r2SCAN gives RhHgPb4 (space group I422, no. 97) (uniaxial [100] strain of +0.75%) a calculated bandgap energy of 0.00 eV.
PBEsol gives a sheet of MoO3 (+1% biaxial strain in its plane) (remark: doubtful) a calculated bandgap energy of 1.79 eV.
mBJ predicts that Hf3SiO8 (space group P2/m, no. 10) (under 3 GPa pressure) has an average electron effective mass of 0.71 m₀.
WC gives an atomically thin sheet of HfTaSe4 (biaxial in-plane strain ε = +1%) a vacuum work function of 5.06 eV.
PET-OMAD-S (machine-learned potential) predicts that MoRu (space group P-6m2) (+2.4% biaxial strain in the (0001) plane, other dimensions held) has a strain energy Es of 30.04 meV per atom and a mean in-plane stress σ∥ (positive = tensile) of 13.24 GPa.
PBE predicts that Mn2FeNi (space group P4/mmm, no. 123) (uniaxial [110] strain of -1.5%) has a lattice constant a of 2.852 Å, a length of lattice vector c of 11.55 Å, a theoretical density of 7.935 g/cm^3, an average distance from each atom to its closest neighbor of 2.458 Å, a minimum first-shell distance around Ni of 2.497 Å and a longest Ni–X distance (X = first-shell neighbor) of 2.520 Å.
PBE predicts that Sc2YN3 (space group Immm, no. 71) has a heat of formation of -1.80 eV atom⁻¹.
LDA predicts that BN (space group P-6m2) has a modulus of rigidity (Hill average) of 103.8 GPa and an E_VRH of 254.3 GPa. Experiment gives BN (cubic, F-43m) a shear modulus of 409 GPa. Experiment gives BN (α, P63/mmc) a Young's modulus of 84.83 GPa (ceramic, 298 K, hot-pressed, parallel to pressing direction).
PW91 predicts that AuInSn (space group Cm, no. 8) has a N(E) within ~0.2 eV of EF of 0.322 states/eV per atom.
PBE gives Sn2Si3Ge5 (space group C2) (-1% uniaxial strain along [100]) a calculated Eg^dir of 0.685 eV.
RPBE gives PdPtSi2 (space group Pmc21, no. 26) (remark: doubtful: it includes the strain energy of another functional's geometry) a heat of formation of -0.56 eV atom⁻¹.
MACE-MPA-0 (machine-learned potential) predicts that Hf2ZrGeO8 (space group C2/m, no. 12) has a V/N of 10.8 Å³/atom.
HSE06@PBE predicts that calcium carbodiimide (CaCN2) (space group R-3m, no. 166) (+2.4% uniaxial deformation along [11-20], cell otherwise fixed) has a calculated bandgap energy of 4.63 eV.
r2SCAN gives WTi3Si3Ge (space group Pm, no. 6) (under biaxial strain of +1.2% in the (001) plane) a lattice constant a of 4.952 Å, a b-axis lattice constant of 3.054 Å, a length of lattice vector c of 8.070 Å, a theoretical density of 6.590 g/cm^3, an average distance from each atom to its closest neighbor of 2.615 Å and a minimum first-shell distance around Si of 2.583 Å.
PBE+D3(BJ) predicts that ScB7P8 (space group Imm2, no. 44) has a N(E) within ~0.4 eV of EF of 0.219 states/eV per atom.
MACE-MPA-0 (machine-learned potential) gives InGa2AlO6 (space group R3, no. 146) (R3-ordered, unlike-pair fraction 46%) an energy measured from that of the R3 ordering with an unlike-pair fraction of 100% of 31.27 meV per atom.
PBE predicts that NaCsGeF6 (space group F-43m, no. 216) has an average electron effective mass of 0.67 m₀.
PET-MAD-S 1.6 (machine-learned potential) gives TaWMoP3 (space group Cm) a heat of formation of -0.68 eV atom⁻¹.
PBEsol gives Nb3Co3Ge2Si (space group P-62m, no. 189) ((10-10)-plane biaxial strain: -3%, cell clamped out of plane) a N(E) within ~0.2 eV of EF of 0.797 states/eV per atom, a spin polarization around the Fermi energy of -10.34 %, a highest spin magnetic moment among all atomic sites of 0.282 μ_B, a strain energy Es of 42.71 meV per atom and a mean in-plane stress σ∥ (positive = tensile) of -17.55 GPa.
RPBE gives SrAl2Ge2 (space group P-3m1, no. 164) a calculated bandgap energy of 0.00 eV.
PBE+D3(BJ) gives beta-indium sesquiselenide a lattice constant a of 3.970 Å, a length of lattice vector c of 27.22 Å, a theoretical density of 6.255 g/cm^3, an average distance from each atom to its closest neighbor of 2.716 Å, a minimum first-shell distance around Se of 2.659 Å and a longest Se–X distance (X = first-shell neighbor) of 2.942 Å. As measured, In2Se3 (R-3m) has a = 4.025, c = 28.762 Å (α (rhombohedral, R)). As measured, In2Se3 (orthorhombic) has a density of 5.67 g/cm³.
PBE predicts that K2TaNbO6 (space group R3m, no. 160) (under biaxial strain of +1.5% in the (0001) plane) has a strain energy Es of 4.583 meV per atom and a mean in-plane stress σ∥ (positive = tensile) of 3.861 GPa.
PBE gives Mg2PCl (space group R3m) (remark: doubtful: the gap is so narrow that the bands may be inverted) an average electron effective mass of 0.18 m₀.
PBE predicts that B2 ScRu (under biaxial strain of +2% in the (111) plane) has a V/N of 16.9 Å³/atom. As measured, unstrained ScRu (Pm-3m) has a volume of 16.43 Å³/atom (diffraction).